Calculations on HfMo₃Se₂Te₆ in P3m1, trigonal with r2SCAN+rVV10 yield a lattice parameter a of 3.565 Å, a c-axis length of 27.76 Å, a crystal density of 7.552 g/cm³ and a ⟨d_NN⟩ of 2.697 Å. With HSE12s+SOC, we obtain for WIr₂In in P4/mmm, tetragonal an electronic DOS in a window of about ±0.2 eV centered on the Fermi energy of 0.402 states/eV per atom and a Fermi-surface average of v_F of 7.302 10⁵ m/s. With r2SCAN+D4, we obtain for Li₂Ca₂SbBi in P6̄m2, hexagonal a hole eff. mass (directional harmonic avg.) of 0.173 m₀. With hybrid DFT (HSE06), we obtain for MgCdZnSe₃ in R3m, rhombohedral (keeping the MgCdZnS₃ lattice) a computed E_g^dir of 2.551 eV. With hybrid DFT (HSE06), we obtain for Y₄SeS₃Te₂ in C2, monoclinic a computed band-gap energy of 2.5 eV. With hybrid DFT (HSE06), we obtain for Zr₈Co₂NiPt in P422, tetragonal an E_f of -0.3 eV/atom. With r2SCAN-L, we obtain for ordered CdS₀.₂Se₀.₈ in R3m, rhombohedral an average electron effective mass of 0.09 m₀. As measured, YPtSb (F-43m) has a band gap of 0.16 eV (high-temperature resistivity). With hybrid DFT (HSE06), we obtain for YPtSb in F-43m a computed band-gap energy of 1.0 eV. With DFT (r2SCAN), we obtain for MnP-type NiSi in Pnma (remark: doubtful) an electronic DOS in a window of about ±0.2 eV centered on the Fermi energy of 0.234 states/eV per atom. With HSE12, we obtain for MoSeTe in R3m (+3% biaxial strain in the (0001) plane) a computed E_g^dir of 1.541 eV. Calculations on In₄AlAs₄Sb in R3m, rhombohedral (under +0.75% shear between [11̄00] and [112̄0]) with PET-MAD-S 1.6+D3(BJ) (machine-learned potential) yield a softest optical mode frequency at q = 0 (negative if unstable) of 29.83 cm-1. In the lab, unstrained CdTe (F-43m) shows a volume of 34.01 Å³/atom (diffraction). With DFT (r2SCAN), we obtain for hexagonal CdTe (under uniaxial strain of -0.5% in the [0001] direction) a volume per atom of 35 Å³/atom. Calculations on ZrTiCu in I4mm, tetragonal with PET-OMat-S (machine-learned potential) yield a volume per atom of 17 Å³/atom. Calculations on Hf₂ZrRh in P4/mmm, tetragonal with optB88-vdW yield an E_f of -0.5 eV/atom. With DFT-PBEsol, we obtain for Y₂Co₂RhPb in C2/m, monoclinic a net magnetization of 0.1 μB/atom. Calculations on Ni3NCl2I in Pm with DFT (r2SCAN) (remark: doubtful) yield a volume per atom of 20 Å³/atom.